Simulation summary

We ran RPA@r2SCAN on aluminum monoxycarbide (space group I-42d, tetragonal) and found that its formation energy is -1.5 eV/atom.

When GdAsO4 (space group I41/amd) (+2.25% shear strain between [110] and [001]) is calculated with PBE0, the computed band gap is 6.8 eV.

When molybdenum dinitride (space group P-6m2, hexagonal) (ε_biax = +2.25% in the (0001) plane) is calculated with MACE-MPA-0+D3(BJ) (machine-learned potential), the volume is 10 Å³/atom.

When RbScC2S4O2 (space group P-1, triclinic) is calculated with PBEsol (remark: doubtful: two programs disagree under PBEsol), the highest zone-centre vibration of the computed cell is 1420 cm⁻¹.

We ran r2SCAN on Sc2RuIn (space group P4/mmm, tetragonal) and found that its density of states within about 0.2 eV of the Fermi level is 0.313 states/eV per atom.

When ordered Zr0.5Ti0.5TaSi (space group P4mm, tetragonal) is calculated with r2SCAN, the density of states within about 0.2 eV of the Fermi level is 0.432 states/eV per atom.

When La2Au3Si (space group Pmm2, orthorhombic) is calculated with HSE06, the density of states within about 0.2 eV of the Fermi level is 0.447 states/eV per atom.

We ran N12 on Al3GaN2AsP (space group Cm, monoclinic) and found that its formation energy is -0.4 eV/atom.

When Ti4IrZn3 (space group P4/mmm, tetragonal) (using the Sc4IrZn3 cell parameters) is calculated with HSE06, the density of states within about 0.2 eV of the Fermi level is 0.624 states/eV per atom.

We ran HSE06 on WIrTiAl (space group F-43m, cubic) and found that its lowest optical phonon at the zone centre (negative if imaginary) is 114.1 cm⁻¹.

We ran HSE06 on YZnAsO (space group R-3m, rhombohedral) and found that its computed smallest direct gap is 1.558 eV. Experiment gives YZnAsO (P4/nmm) a band gap of 1.9 eV (optical).

When Li6PN (space group P-3m1, trigonal) (2/2 superlattice) is calculated with HSE06, the computed band gap is 1.1 eV.